Na2SnBrI3 (I4mm), under an applied pressure of 1.5 GPa / GW (G₀W₀@r²SCAN) / theoretical direct band gap: 1.397 eV
Cd3Hg2Se5 (Imm2) / SevenNet-0+D3(BJ) (machine-learned potential) / G_H: 10.19 GPa / VRH-averaged elastic modulus E: 28.61 GPa / isotropic Poisson ratio (VRH): 0.403 / polycrystalline longitudinal sound velocity: 3.121 km/s / transverse sound velocity v_t of the polycrystalline aggregate: 1.256 km/s / θ_D from elastic constants: 137.6 K
Fe2Ni12GaSn (I4/mmm) / DFT-PBEsol / magnetization M: 0.68 μ_B/atom
WCo3 (P4/mmm) / DFT-PBEsol / volume per atom: 11.7 A^3/atom [observed: WCo3 (P63/mmc): volume = 11.69 Å³/atom (diffraction)]
CsH (caesium hydride) (Fm-3m), cell parameters taken from RbH / DFT-PBEsol / isotropic Poisson ratio (VRH): 0.275 / polycrystalline longitudinal sound velocity: 2.640 km/s / transverse sound velocity v_t of the polycrystalline aggregate: 1.471 km/s / θ_D from elastic constants: 164.6 K
PbMg2O3 (Immm) / mBJ / directionally averaged hole effective mass (harmonic mean): 0.540 m_0
Mn2GeBr6 (P-31m) / DFT (LDA) (remark: without LO-TO splitting) / maximum zone-center phonon frequency (no LO-TO splitting): 208 cm⁻¹
MnPt (platinum manganese) (Amm2) / PET-OMat-S (machine-learned potential) (remark: not the ground state) / volume per atom: 15.1 A^3/atom [observed: MnPt (P4/mmm): volume = 14.66 Å³/atom (diffraction)]
PtNi2Si6 (I4/mmm) / MS2 (remark: doubtful: it includes the strain energy of another functional's geometry) / enthalpy of formation: -0.19 eV atom⁻¹
InAlAsSb (Pmmn) / N12 / N(E) within ~0.2 eV of E_F: 0.395 states/eV per atom
Ag8Cu (P-3m1) / DFT-PBEsol / volume per atom: 16.1 A^3/atom
1T-palladium diselenide / r²SCAN+D3(BJ) / theoretical VBM–CBM gap: 0.00 eV [observed: PdSe2 (layered pentagonal, Pbca): band gap = 0.49 eV (300 K, photoconductor spectral response)]
C4F6 (R-3m), under an applied pressure of 6 GPa / M08-SO / theoretical VBM–CBM gap: 10.51 eV
Zr2N2Te (Immm) / hybrid DFT (HSE06) / theoretical VBM–CBM gap: 1.11 eV
RbMgIrCl6 (P312) / DFT-PBEsol / bulk modulus B_0: 20 GPa
Cu3BiTe4 (I-42m) / MACE-MPA-0 (machine-learned potential) / enthalpy of formation: -0.08 eV atom⁻¹
In4PSb3 (I-42m) / DFT (LDA) (remark: doubtful: it includes the strain energy of another functional's geometry) / enthalpy of formation: -0.10 eV atom⁻¹
TeBr (C2/m), +2.25% shear strain between [010] and [100] / rev-vdW-DF2 / elastic strain energy: 0.711 meV/atom / tangential stress: 0.303 GPa
ZrSn3Se8 (P-3m1), +2.25% shear deformation between [11-20] and [0001] / SCAN+rVV10 / theoretical direct band gap: 0.455 eV
C26H16O2 (P2_1/c), under an applied pressure of 1.5 GPa / DFT (LDA) / theoretical direct band gap: 1.778 eV
Ta12RhAuSb2 (Pmm2), +1.6% biaxial strain in the (001) plane / hybrid DFT (HSE06) / theoretical VBM–CBM gap: 0.00 eV
Ge2H6O2S (Cmcm) / rVV10 / directionally averaged hole effective mass (harmonic mean): 1.183 m_0 / G_H: 3.77 GPa / VRH-averaged elastic modulus E: 10.00 GPa / isotropic Poisson ratio (VRH): 0.327
Y5TiZn6 (Immm) / PET-MAD-S 1.6 (machine-learned potential) / G_H: 27.46 GPa / VRH-averaged elastic modulus E: 71.98 GPa / isotropic Poisson ratio (VRH): 0.311 / polycrystalline longitudinal sound velocity: 4.175 km/s / transverse sound velocity v_t of the polycrystalline aggregate: 2.188 km/s / θ_D from elastic constants: 262.6 K
corundum-type Mg4Ta2O9 / B3LYP / theoretical direct band gap: 6.266 eV